Simulation summary

Experiment gives Mg0.25Zn0.75O (alloy, wurtzite, P63mc) a band gap of 3.8 eV (film, 300 K, optical absorption). When Zn3MgO4 (No. 38) (uniaxial [010] strain of -2.4%) is calculated with DFT-LDA, the computed smallest direct gap is 1.154 eV.

As measured, Cd0.25Zn0.75S (alloy, P63mc) has a band gap of 3.2 eV (film, optical absorption). We ran HSE06@PBE on Zn3CdS4 (No. 8) (12 GPa) and found that its computed smallest direct gap is 3.235 eV.

Measurements on PtCs2I6 (Fm-3m) find an optical gap of 1.3 eV (powder, UV-vis-NIR with integrating sphere). When PtCs2I6 (No. 225) is calculated with HSE06@PBE, the computed smallest direct gap is 1.303 eV.

We ran hybrid DFT (HSE06) on Li3Na2F5 (No. 139) ((001) in-plane biaxial strain of +3%) and found that its computed smallest direct gap is 8.846 eV.

We ran DFT (PBE) on low-temperature Li3AsO4 and found that its computed smallest direct gap is 4.286 eV.

When AlBaSiH (No. 156) ((0001) in-plane biaxial strain of +1%) is calculated with HSE06@PBE, the computed smallest direct gap is 1.477 eV.

When a nanosheet of WS2 (biaxially strained in plane by -1%) is calculated with hybrid DFT (HSE06), the computed smallest direct gap is 2.588 eV.

We ran HSE06@PBE on ZnMg5O6 (No. 12) (uniaxial [100] strain of -2.4%) and found that its computed smallest direct gap is 5.857 eV.

When BeLiAs (No. 129) is calculated with PBE+D3(BJ), the computed smallest direct gap is 1.305 eV.

We ran HSE06@PBE on Zn2Ca3SrN4 (No. 38) ((001) plane strained biaxially by +1.5%, remaining dimensions unchanged) and found that its computed smallest direct gap is 1.826 eV.

Experimentally, V2ZnO6 (C2/m) has a smallest direct gap of 2.6 eV (powder, diffuse reflectance). We ran DFT-LDA on V2ZnO6 (No. 5) (remark: doubtful: this method may have relaxed the cell to another structure than the given one) and found that its computed smallest direct gap is 2.473 eV.

When SnCdCa2Cl8 (No. 99) (3 GPa) is calculated with PBE+D3(BJ), the computed smallest direct gap is 2.195 eV.

When GeBi2Sb2Te7 (No. 164) is calculated with hybrid DFT (HSE06) (remark: doubtful: the step to a band edge, which was taken from another method's bands, may not hold here), the computed smallest direct gap is 0.492 eV.

We ran hybrid DFT (HSE06) on Pb2BiTaO6 (Amm2) (+1.12% shear strain between [001] and [100]) and found that its computed smallest direct gap is 2.834 eV.

We ran hybrid DFT (HSE06) on Mo2S3Te (P3m1) (+1% uniaxial strain along [11-20], other dimensions held) and found that its computed smallest direct gap is 1.077 eV.

We ran DFT-LDA on AgCuGa2Se4 (I-4) (at 3 GPa) (remark: doubtful: the gap is so narrow that the bands may be crossed or inverted) and found that its computed smallest direct gap is 0.102 eV.